{"compound": "Ti5Co11", "space_group": "P4mm, no. 99", "method": "PET-OMat-S (machine-learned potential)", "K0 [GPa]": 166}
{"compound": "yavapaiite-type BaGeP2O8", "space_group": "C2/m", "method": "PBEsol", "minimum first-shell distance around P [Å]": 1.522, "longest P–X distance (X = first-shell neighbor) [Å]": 1.566}
{"compound": "BaPdNiAs2", "space_group": "I-4m2, no. 119", "method": "PBEsol", "length of lattice vector a [Å]": 4.268, "lattice parameter c [Å]": 11.24, "mass per unit volume [g/cc]": 7.335, "mean nearest-neighbour (NN) spacing [Å]": 2.637, "minimum first-shell distance around As [Å]": 2.439, "longest As–X distance (X = first-shell neighbor) [Å]": 2.439}
{"compound": "palladium silicide", "space_group": "Pnma, no. 62", "method": "SevenNet-0 (machine-learned potential)", "wavenumber of the lowest-lying optical phonon at the Brillouin zone centre (negative if imaginary) [1/cm]": 47.69}
{"compound": "HfCrCN", "space_group": "P3m1, no. 156", "method": "PBE", "V/N [Å³/atom]": 10}
{"compound": "HfW2VO8", "space_group": "P-4m2, no. 115", "method": "PBEsol", "remark": "doubtful", "V/N [Å³/atom]": 12}
{"compound": "WNbCrN3", "space_group": "Imm2", "method": "SevenNet-0 (machine-learned potential)", "E_form [eV atom⁻¹]": -0.5}
{"compound": "Ba3CaBr8", "space_group": "Pm-3m, no. 221", "method": "PBE", "E_form [eV atom⁻¹]": -2.3}
{"compound": "Ti2CS2", "space_group": "I4/mmm, no. 139", "system": "at 2 GPa", "method": "PBE+D3(BJ)", "V/N [Å³/atom]": 16}
{"compound": "Ge5Si3", "space_group": "Pmm2, no. 25", "method": "PBEsol", "length of lattice vector a [Å]": 3.940, "unit cell dimension b [Å]": 7.879, "lattice parameter c [Å]": 5.570, "mass per unit volume [g/cc]": 4.297, "mean nearest-neighbour (NN) spacing [Å]": 2.404}
{"compound": "YbMg2Bi2", "space_group": "P-3m1, no. 164", "system": "biaxially strained by +2.4% in the (0001) plane", "experiment": "unstrained YbMg2Bi2 (P-3m1): volume = 29.57 Å³/atom (173 K, diffraction)", "method": "PBE", "V/N [Å³/atom]": 31}
{"compound": "beta-gallium selenide", "system": "at 0.5 GPa", "method": "PBE+D3(BJ)", "volume strain εV [%]": -1.667}